First-principles data

We ran LDA on Pt3Pd3Ag3In2Si [Cmm2] (remark: doubtful: it includes the strain energy of another functional's geometry) and found that its formation enthalpy is -0.30 eV/atom.

When Sn2Pb3S3Se2 [R-3m] is calculated with PET-MAD-S 1.6 (machine-learned potential) (remark: without LO-TO splitting), the highest phonon wavenumber at q = 0 (without LO–TO splitting) is 247 1/cm.

We ran HISS+SOC on PbCdSe2 [R3m] and found that its mean atomic volume is 33.2 Å^3/atom.

We ran HSE06 on SrCaO2 [Pnma] and found that its calculated bandgap energy is 4.58 eV.

We ran PET-OMAD-S (machine-learned potential) on CuPN2 [I-42d] and found that its formation enthalpy is -0.29 eV/atom.

Measurements on LaScO3 (Pnma) find a band gap of 6.0 eV (onset of optical conductivity). We ran optPBE-vdW on lanthanum scandate [R-3] and found that its calculated bandgap energy is 4.03 eV.

When BaIrAs2 [R-3m] is calculated with r2SCAN, the mean atomic volume is 22.7 Å^3/atom.

We ran PBEsol on NaLiBe2P2 [P-3m1] (remark: without LO-TO splitting) and found that its highest phonon wavenumber at q = 0 (without LO–TO splitting) is 674 1/cm.

When GaGeO3 [P-31m] ([11-20] axis strained uniaxially by -1.2%) is calculated with DD-PBE0, the calculated Eg (direct) is 5.040 eV.

When Mg4La2Zn3Hg [Amm2] is calculated with optB86b-vdW (remark: doubtful: it includes the strain energy of another functional's geometry), the energy relative to the composition-weighted average of Mg2LaZn2 and Mg2LaHg2 in their I4/mmm forms is -0.124 meV atom⁻¹.

We ran LAK on Co2CuSi2 [P4/mbm] and found that its density of electronic states g(E) within roughly 0.2 eV on either side of the Fermi level is 0.294 states/eV per atom.

When Fe2Pd3Ni [C2/m] is calculated with SOGGA11, the mean atomic volume is 14.0 Å^3/atom.

We ran PET-OMat-S (machine-learned potential) on SrCa3Pt6Cu2 [R3m] and found that its mean atomic volume is 18.8 Å^3/atom.

When nickel stannate [R-3] is calculated with r2SCAN (remark: without LO-TO splitting), the highest phonon wavenumber at q = 0 (without LO–TO splitting) is 626 1/cm.

When BeZn2Te3 [Imm2] is calculated with HISS+SOC, the calculated bandgap energy is 2.73 eV.

When LaLuCu2O2S2 [P4mm] is calculated with rSCAN, the calculated bandgap energy is 1.62 eV.

We ran r2SCAN on RbCrS2 [R3m] (+2% biaxial strain in the (10-10) plane, other dimensions held) and found that its calculated bandgap energy is 1.72 eV.

We ran BEEF-vdW on ZrTeHCl [R3m] and found that its mean atomic volume is 21.5 Å^3/atom.

When Cu2GeSTe2 [Imm2] is calculated with PBEsol, the mean atomic volume is 23.2 Å^3/atom.

Experimentally, ZnGa2O4 (Fd-3m) has a static permittivity of 9.8 (spinel, ceramic). We ran r²SCAN+D3(BJ)-ATM on spinel ZnGa2O4 [Fd-3m] and found that its static εr is 10.4.

When CdI2-type zirconium ditelluride (uniaxial strain ∥ [11-20]: +3%, transverse dimensions constant) is calculated with BEEF-vdW (remark: without LO-TO splitting), the highest phonon wavenumber at q = 0 (without LO–TO splitting) is 197 1/cm.

When V4C [I41/amd] is calculated with PBEsol, the formation enthalpy is -0.24 eV/atom.

We ran r2SCAN on SrCaPt3Zn [R3m] (uniaxial strain ∥ [1-100]: +1.5%, transverse dimensions constant) and found that its density of electronic states g(E) within roughly 0.2 eV on either side of the Fermi level is 0.283 states/eV per atom, its elastic strain energy is 2.591 meV atom⁻¹ and its uniaxial stress (+ tensile, − compressive) is 2.814 GPa.

We ran LDA on Sc3Sb2Te [Immm] and found that its density of electronic states g(E) within roughly 0.4 eV on either side of the Fermi level is 0.414 states/eV per atom.

We ran PBEsol on MnNiCu2 [I-4m2] and found that its longitudinal wave speed cL in a polycrystal is 5.599 km s⁻¹, its S-wave velocity of the polycrystalline material is 2.964 km s⁻¹ and its θD from elastic constants is 438.2 K.

We ran PBEsol on NaBrF2 [P63/mmc] (at 12 GPa) and found that its calculated Eg (direct) is 0.643 eV.

We ran SevenNet-0 (machine-learned potential) on In4AlP3Sb2 [Imm2] (external pressure of 6 GPa) (remark: without LO-TO splitting) and found that its highest phonon wavenumber at q = 0 (without LO–TO splitting) is 418 1/cm.

We ran HSE06 on Ga3AlAsSbP2 [Pmm2] and found that its mass per unit volume is 4.469 g cm⁻³, its average nearest-neighbour interatomic distance is 2.433 Å, its lattice parameter along the a axis is 4.021 Å, its unit cell dimension b is 8.046 Å, its lattice parameter c is 5.683 Å and its average distance between Sb and its 4 nearest neighbours is 2.592 Å.

When Ru2GeZn [P4/mmm] is calculated with HSE06, the formation enthalpy is -0.22 eV/atom.

When ScCo4Au [F-43m] is calculated with PBEsol, the mean atomic volume is 12.8 Å^3/atom.

When 1T-HfSe2 [P-3m1] (-1.5% uniaxial strain along [11-20]) is calculated with r²SCAN+D3(BJ), the mean atomic volume is 24.8 Å^3/atom.

We ran mBEEF on Sr2Sn4SbAs3 [Cm] and found that its formation enthalpy is -0.53 eV/atom.